DFT results

Compound  Space group  Case  Functional  Remark  Result  lab value
ordered Zr<sub>0.5</sub>Ti<sub>0.5</sub>S<sub>2</sub>  P-3m1, No. 164  (0001)-plane biaxial strain: +2.4%  HSE06  doubtful: the step to a band edge, which was taken from another method's bands, may not hold here  theoretical band gap 0.9 eV  -
Li<sub>4</sub>AuCuSb<sub>2</sub>  R3m, No. 160  -  PET-OMat-S (machine-learned potential)  -  bulk modulus 54 GPa  -
HgZnAl6  P4/mmm  +1.2% biaxial strain in the (110) plane  r²SCAN  -  volume 17 Å³ per atom  -
beta-hafnium nitride chloride  -  (0001)-plane biaxial strain: +2.4%  PBE+D3(BJ)  without LO-TO splitting  highest zone-center phonon frequency 622 cm⁻¹  unstrained HfNCl (R-3m): highest zone-centre phonon 633 cm⁻¹ (Raman spectroscopy)
SiO2  P6422  +4.5% uniaxial strain along [1-100], other dimensions held  PBE  doubtful  hole mass (harmonic mean over directions) 2.720 m_e  -
LaFe4As12  Im-3  on the lattice of LaFe4P12  PBE  -  mean distance to the nearest neighbour 2.263 Å; mean distance from the As site to its 4 nearest neighbours 2.326 Å  -
CaC2-type barium peroxide  -  -  PBE+D3(BJ)  -  lowest optical phonon at the zone centre (negative if imaginary) 152.7 cm⁻¹  -
A15 trivanadium silicide  -  -  LDA  doubtful: it includes the strain energy of another functional's geometry  formation energy -0.5 eV per atom  formation enthalpy -36 kcal/mol (298 K)
ordered Ge<sub>1.5</sub>Si<sub>1.5</sub>N<sub>4</sub>  Cc, No. 9  (100)-plane biaxial strain: -1.5%  PBEsol  -  energy relative to the unstrained cell 6.554 meV/atom; mean in-plane stress, positive in tension -6.002 GPa  -
Cu3Mg2CdSb4  P-42m  -  r2SCAN+rVV10  -  density of states within about 0.2 eV of the Fermi level 0.372 states/eV per atom  -
Al<sub>3</sub>AsSb<sub>2</sub>  P3m1, No. 156  +3% biaxial strain parallel to (11-20), zero out-of-plane strain  PBE  -  energy relative to the unstrained cell 19.18 meV/atom; mean in-plane stress, positive in tension 3.446 GPa  -
Mg<sub>2</sub>ZnO<sub>3</sub>  I4/mmm, No. 139  -  PBEsol  -  static dielectric constant 14  -
Ti<sub>3</sub>W<sub>9</sub>Al<sub>4</sub>  C2, No. 5  (001)-plane biaxial strain: +0.8%  MACE-MPA-0 (machine-learned potential)  -  volume 16 Å³ per atom  -
ordered Ga<sub>0.5</sub>Al<sub>0.5</sub>As<sub>0.5</sub>Sb<sub>0.5</sub>  P3m1, No. 156  [1-100]–[0001] shear strain: +5.4%  PET-OMAD-S (machine-learned potential)  without LO-TO splitting  highest zone-center phonon frequency 342 cm⁻¹  -
Ta<sub>8</sub>CN<sub>7</sub>  Pm, No. 6  -1.5% [100] uniaxial strain  PBEsol  -  theoretical band gap 0.0 eV  -
Ba<sub>3</sub>ZrTi<sub>2</sub>O<sub>9</sub>  Pmm2, No. 25  at a pressure of 10 GPa  PBEsol  doubtful  hole mass (harmonic mean over directions) 1.218 m_e  -